DFT results

compound & space group & case & method & result & lab value \\
\hline
Ba2LaBiO6 & C2/m & - & r²SCAN & volume per atom 17.1 Å³/atom & - \\
Sb1 Sr1 & P6̄2m, hexagonal & - & r²SCAN & shear modulus μ 20 GPa; elastic modulus 51 GPa & - \\
Cu3 Ga3 Se2 Te4 & C2, monoclinic & (201) slab & r2SCAN+rVV10 & surface formation energy 0.57 J/m² & - \\
LiNbO3-type zinc metastannate & - & - & r²SCAN & theoretical Kane energy parameter of the lowest vertical band-to-band transition 0.06 eV & - \\
In₂Sb₂C₄N₂H₁₆Se₇ & C2/c, monoclinic & - & r2SCAN+rVV10 & volume per atom 15.5 Å³/atom & volume = 15.86 Å³/atom (296 K, diffraction) \\
V3O7(OH) & P21/m & - & r2SCAN+U & net magnetization 0.00 Bohr magnetons per atom & - \\
Al1 Ni6 Zn5 & P2/m, monoclinic & - & PBEsol & resistivity of a square wire of width 8 nm at room temperature 14.8 μΩ·cm & - \\
Zr3B4 & Immm & - & r²SCAN & formation energy -0.88 eV/atom & - \\
Ag2 B1 Ga1 Te4 & I4̄, tetragonal & - & Boltzmann equation in r2SCAN & ratio of coherence conductivity κc to total lattice thermal conductivity κL at room temperature (BTE with the r2SCAN functional) 8.00 %; κL,max/κL,min at room temperature (r2SCAN, BTE) 1.12; smallest eigenvalue of the κL tensor at room temperature (r2SCAN-BTE) 1.11 W m⁻¹ K⁻¹; mean ratio of phonon line width to phonon frequency at room temperature (DFT-BTE, r2SCAN) 3.20 %; isotropic average of the lattice thermal conductivity tensor at room temperature (Boltzmann transport, r2SCAN meta-GGA) 1.20 W m⁻¹ K⁻¹ & - \\
Mg4 S1 Se2 Te1 & I4̄2m, tetragonal & (101) slab & r²SCAN & surface formation energy 0.64 J/m² & - \\
Lu2 Mo1 O6 & C2/c, monoclinic & - & r2SCANh & high-frequency dielectric constant 4.29; lowest optical phonon frequency ω_opt(Γ) 72 cm^-1; ω_max(Γ) with LO–TO splitting 902 cm^-1 & - \\
Y2GeP & C2/m & temperature: 300 & Boltzmann equation in the hybrid HSE06 & HSE06-BTE average phonon linewidth normalized by frequency at room temperature 0.76 %; coherence (tunnelling) conductivity normalised to total κL at room temperature (HSE06 + BTE) 1.60 % & - \\
two-layer pseudowollastonite (calcium metasilicate) & C2/c, monoclinic & - & r2SCAN, at 300 K with vibrations & V(300 K) from r2SCAN with phonon contributions 13.41 Å³/atom & volume = 13.27 Å³/atom (diffraction) \\
CaSO3 & R-3 & - & r²SCAN & aa component of the lattice thermal conductivity tensor at room temperature (BTE with r2SCAN force constants) 1.28 W m⁻¹ K⁻¹; b-axis κl at room temperature obtained by solving the BTE with the r²SCAN functional 1.28 W m⁻¹ K⁻¹; lattice thermal conductivity along the c axis at room temperature (BTE, r2SCAN) 1.79 W m⁻¹ K⁻¹; κ-weighted median phonon MFP (r2SCAN, BTE, 300 K) 9.1 nm; r2SCAN-BTE orientationally averaged lattice thermal conductivity at room temperature in the isotopically pure limit 1.45 W m⁻¹ K⁻¹; four-phonon contribution to the total scattering rate of heat-carrying phonons at room temperature (BTE, r2SCAN) 27.2 % & - \\
Al8 B1 C5 & R3̄m, rhombohedral & - & r2SCAN+rVV10 & net magnetization 0.00 Bohr magnetons per atom & - \\
O4 Sc1 Ti1 V1 & P4₁, tetragonal & - & r2SCAN+U & volume per atom 11.7 Å³/atom & - \\